At the r2SCAN level, CuFeSi in P63/mmc (remark: not the ground state) shows a magnetic moment of 0.7 μB per atom. At the DD-r²SCANH level, ordered Mg0.5Hg0.5Te in Fdd2 shows a theoretical band-gap energy of 1.8 eV. At the GAM level, ordered GaAs0.4Sb0.6 in I-4m2 (+1.6% strain applied along the [110] axis) shows a theoretical band-gap energy of 0.0 eV. At the r²SCAN+D3(BJ) level, GaS3Sb in R3m shows a reciprocal of the direction-averaged inverse hole effective mass of 0.669 m_e. According to HSE06+D3(BJ), C5H4N2O3S2 in P-1 (-3.6% equibiaxial strain in (001)) has an average electron effective mass of 2.33 m_e. At the PBEsol level, Fe3Cu2 in R-3m (remark: not the ground state) shows a crystal density of 9.185 g/cm³, a mean nearest-neighbour (NN) spacing of 2.427 Å, an a-axis lattice constant of 2.454 Å, a lattice constant c of 30.64 Å and a ⟨dNN⟩ (Fe site, 12-fold coordination) of 2.453 Å. According to r²SCAN+D3(BJ), C4H3BrN2 in P21/c (at 4 GPa) has a wavenumber of the lowest-lying optical phonon at the Brillouin zone centre (negative if imaginary) of 36.64 cm-1. At the r2SCAN level, CoF6NaRh in P312 shows a magnetic moment of 0.3 μB per atom. At the LDA level, KTaO2 in R3m shows a theoretical minimum direct energy gap of 1.683 eV. At the r²SCAN+rVV10 level, C3H3BrO2 in Cmc21 shows a theoretical minimum direct energy gap of 3.348 eV. According to r²SCAN+rVV10, PtS8Sn2V in P2/m (-2.4% strain applied along the [100] axis) has an atomic volume of 21 Å³/atom. At the PBEsol level, orthorhombic O3SrZr in Pnma (+2% equibiaxial strain in (100)) (remark: doubtful) shows a reciprocal of the direction-averaged inverse hole effective mass of 0.888 m_e. At the MACE-MPA-0 (machine-learned potential) level, Ti2Co4GaAl in P4/mmm shows an atomic volume of 12 Å³/atom. At the rVV10 level, C26H12Br4FeO2S12 in C2/c (-2% equibiaxial strain in (001)) shows a magnetic moment of 0.1 μB per atom. According to PBEsol, Pt7W in Fm-3m has an atomic volume of 15 Å³/atom. According to HSE06, CoMn2Sn in F-43m has a theoretical band-gap energy of 0.0 eV. At the PET-OMat-S (machine-learned potential) level, BeCu2Se4Sn in Aem2 shows a Hill shear modulus of 22.17 GPa, a VRH Young's modulus of 58.85 GPa, a highest Γ-point phonon frequency of the simulation cell of 497.0 cm-1, an energy difference ΔE with respect to the I-4 ordered configuration of 59.45 meV atom⁻¹, a ν (Hill average) of 0.327 and a speed of sound (longitudinal, polycrystalline) of 4.033 km/s. At the vdW-DF2 level, Ni2Ag2Sn3 in Amm2 shows an atomic volume of 22 Å³/atom. At the TASK level, Hf3NbO8 in Cmmm shows a density of states within about 0.4 eV of the Fermi energy of 0.407 states/eV per atom. At the rev-vdW-DF2 level, AsCaIZn in R-3m (sheared by +3.6% between the [1-100] and [0001] axes) shows an average electron effective mass of 0.12 m_e. At the MS2 level, Cr2O6Te in P42/mnm (AFM stacking of FM (100) layers) shows a max. atomic spin moment ms of 2.756 μB. Measurements on Cr2O6Te (P42/mnm) find an ordered moment of 2.45 μB (powder, for Cr, 4.2 K, neutron diffraction). According to r²SCAN-L, N2SU2 in P-3m1 has a magnetic moment of 0.8 μB per atom. According to TM, AlB2Ga2N5 in Imm2 (sheared by +5.4% between the [010] and [001] axes) has an E_onset (α = 10 μm⁻¹) of 4.431 eV, a reflectance R at λ = 589 nm of 16.84 %, an optical constant n at 589 nm of 2.392, a k (589 nm) of 0.000, an optical constant n at 193 nm of 2.994 and a k (193 nm) of 0.785. According to PBEsol+DMFT, RhPS in Pmn21 has a largest persistent d-electron local moment in the paramagnet of 0.000 μB and a largest instantaneous d-shell moment m_inst of 1.175 μB. According to PBEsol, Mn2S3 in R-3c (at 6 GPa) has a magnetic moment of 0.0 μB per atom. At the r2SCAN level, Cd3SSe6Zn4 in Cm shows a theoretical band-gap energy of 1.4 eV. According to HSE06, AuSSb in C2/m has a density of states within about 0.2 eV of the Fermi energy of 0.159 states/eV per atom. At the HSE12 level, S in Pnnm (+2.4% biaxial strain in the (010) plane, other dimensions held) shows a theoretical minimum direct energy gap of 3.769 eV. According to r2SCAN, Au2Co7 in P-31m has a magnetic moment of 1.5 μB per atom. At the r2SCAN level, B1 MgO shows a theoretical band-gap energy of 5.7 eV. Experimentally, MgO (Fm-3m) has a band gap of 7.6 eV. At the PET-OMat-S (machine-learned potential) level, CoPt5Si3 in I-4m2 shows an incompressibility of 207 GPa. According to PET-OMat-S (machine-learned potential), Mg2Cd2S2TeSe in Pm has an atomic volume of 28 Å³/atom.